First-principles data

Within LDA, CdO (cadmium oxide) (P4₂/mnm) (remark: without LO-TO splitting) is found to have a maximum zone-center phonon frequency (no LO-TO splitting) of 505 cm⁻¹. Experimentally, CdO (rocksalt, Fm-3m) has a highest zone-centre phonon of 262 cm⁻¹ (infrared measurements).
Mg2ZnO3 (P-3m1) (-1.2% uniaxial strain along [0001]) was studied in SevenNet-l3i5+D3(BJ) (machine-learned potential), where its E(ε) − E(0) equals 1.048 meV per atom and its uniaxial tensile stress (negative in compression) equals -2.942 GPa.
GeSiO₄ (I4̄) was studied in PBEsol (remark: doubtful), where its mean nearest-neighbour distance equals 1.649 angstrom.
Within PET-MAD-S 1.6 (machine-learned potential), Cs2Pb2Cl3Br3 (Pmmm) is found to have a bulk modulus K of 22 GPa.
tungsten molybdenum silicide (W₂MoSi₆) (C222) (external pressure of 5 GPa) was studied in PBEsol, where its min. optical phonon freq. at Γ (imag. as negative) equals 159.3 cm⁻¹.
Within PET-MAD-S 1.6+D3(BJ) (machine-learned potential), zinc mercury sulfide (ZnHgS₂) (P4̄m2) is found to have an average volume per atom of 22 Å³ per atom.
cobalt nickel silicide (CoNiSi₄) (C2/m) was studied in PBEsol, where its minimum first-shell distance around Si equals 2.278 angstrom and its largest Si–ligand distance in the first coordination shell equals 2.706 angstrom.
Within rigid-ion Morse (force field), GeSi₃O₈ (Immm) (sheared by +4.5% between the [010] and [100] axes) is found to have a min. optical phonon freq. at Γ (imag. as negative) of 178.6 cm⁻¹.
ZnTe (zinc telluride) (F4̄3m) (+2.25% biaxial (001) strain at constant perpendicular cell length) was studied in GW (G0W0@PBE), where its computed band gap equals 2.0 eV. Experiment gives unstrained ZnTe (F-43m) a band gap of 2.26 eV (bulk).
Within PBEsol, LaScAl2O6 (I-42m) (remark: without LO-TO splitting) is found to have a maximum zone-center phonon frequency (no LO-TO splitting) of 763 cm⁻¹.
lanthanum palladium antimonide (LaPd₂Sb₂) (P4/nmm) (ε_biax = +1% in the (100) plane) was studied in rSCAN, where its DOS near EF (about ±0.2 eV) equals 0.370 states/eV per atom.
SiGe (R-3m) was studied in PBEsol, where its average volume per atom equals 21 Å³ per atom.
Ti4Si3Ge (Cmmm) was studied in LDA, where its largest Si–ligand distance in the first coordination shell equals 2.823 angstrom.
indium gallium antimonide (In₂GaSb₃) (P3m1) (ε_biax = +1.5% in the (101̄0) plane) was studied in PBEsol, where its DOS near EF (about ±0.2 eV) equals 0.039 states/eV per atom, its E(ε) − E(0) equals 3.676 meV per atom and its mean in-plane stress σ∥ (positive = tensile) equals 1.218 GPa.
Within PBE+D3, NaBiS₂ (sodium bismuth sulfide) (R3̄m) (external pressure of 4.5 GPa) is found to have a single-crystal elastic constant C33 of 78.64 GPa and a single-crystal elastic constant C44 of 43.36 GPa.
Within PBEsol, Sn2GeGa (Cm) (on the lattice of Sn2GeSi) is found to have a DOS near EF (about ±0.2 eV) of 0.429 states/eV per atom and a Fermi velocity averaged over the Fermi surface of 9.757 10⁵ m/s.
ZrHf3O8 (C222) (+2% biaxial strain in the (010) plane, other dimensions held) was studied in PBEsol, where its electron effective mass m* equals 0.62 m₀.
magnesium zinc tin oxide (MgZnSn₂O₆) (R3) was studied in SevenNet-0 (machine-learned potential), where its Voigt–Reuss–Hill shear modulus equals 51.07 GPa, its aggregate Young's modulus Y (VRH) equals 136.9 GPa, its single-crystal elastic constant C11 equals 254.8 GPa, its single-crystal elastic constant C12 equals 124.8 GPa, its single-crystal elastic constant C13 equals 89.01 GPa and its single-crystal elastic constant C33 equals 194.2 GPa.
the Mn-Pt-Pd-Ni compound MnPtPdNi (Pmmm) (sheared by +3.6% between the [001] and [100] axes) was studied in SevenNet-0 (machine-learned potential), where its E(ε) − E(0) equals 3.943 meV per atom and its shear stress equals 2.560 GPa.
alpha-quartz GeO2 (P3121) (+2.4% biaxial strain in the (0001) plane, other dimensions held) was studied in LDA, where its E(ε) − E(0) equals 3.097 meV per atom and its mean in-plane stress σ∥ (positive = tensile) equals 1.823 GPa.
Cs₂ClBr (P4/mmm) (ε_biax = +3.6% in the (001) plane) was studied in PBE+D3(BJ), where its E(ε) − E(0) equals 9.969 meV per atom and its mean in-plane stress σ∥ (positive = tensile) equals 1.171 GPa.
Au10InBi (C2) (-1.5% biaxial strain in the (100) plane, other dimensions held) was studied in PBE, where its DOS near EF (about ±0.4 eV) equals 0.285 states/eV per atom, its E(ε) − E(0) equals 7.078 meV per atom and its mean in-plane stress σ∥ (positive = tensile) equals -4.103 GPa.
Within PBEsol, Cr2GaAs (P21) is found to have an average volume per atom of 13 Å³ per atom.
the Co-Cu-Al compound CoCuAl₂ (P4/mmm) (external pressure of 5 GPa) was studied in PW91, where its DOS near EF (about ±0.2 eV) equals 0.394 states/eV per atom, its Fermi velocity averaged over the Fermi surface equals 5.392 10⁵ m/s, its spin polarization near the Fermi level equals 1.97 % and its highest spin magnetic moment among all atomic sites equals 0.448 Bohr magnetons.